{"formula": "monoclinic neodymium tantalate", "sg": "No. 14", "xc": "r2SCAN", "volume [Å3/atom]": 13.2, "expt.": "NdTaO4 (C2/c): volume = 13.06 Å³/atom (diffraction)"}
{"formula": "rhombohedral UNF₃", "sg": "No. 167", "xc": "r2SCAN+rVV10", "total magnetic moment per atom [μ_B/atom]": 0.00}
{"formula": "hexagonal ordered Ta₀.₅Nb₀.₅C", "sg": "No. 187", "xc": "a learned potential, on a structure that the potential relaxed and DFT didn't", "volume of the MLFF-optimized structure without DFT optimization [Å3/atom]": 11.01, "formation energy from a machine-learning potential on its own relaxed structure without DFT relaxation [eV atom⁻¹]": -0.596, "ML-potential decomposition energy (negative if stable, structure relaxed by the potential and not by DFT) [meV per atom]": 137}
{"formula": "tetragonal cobalt thiogallate", "sg": "No. 82", "xc": "r2SCAN+rVV10", "maximum atomic magnetic moment μ_max [Bohr magnetons]": 2.33, "volume magnetization μ0M [T]": 0.00, "magnetic energy difference ΔE = E_other − EFM (lowest-energy other order) [meV per magnetic atom]": -10}